DFT results

With revTPSS, we obtain for IrRu2CoSc2 (space group C2/m) a calculated band gap of 0.00 eV.

With HSE06 hybrid DFT, we obtain for HfBi2CdO6 (space group R3) a calculated band gap of 4.22 eV.

Experimentally, Ba2CaWO6 (I4/m) has an optical gap of 3.6 eV (at room temperature, from the onset of optical absorption). Calculations on barium calcium tungstate (space group C2/m) with HISS+SOC yield a calculated band gap of 5.17 eV.

With HSE06 hybrid DFT, we obtain for VCsSe2 (space group C2/c) a calculated band gap of 0.92 eV.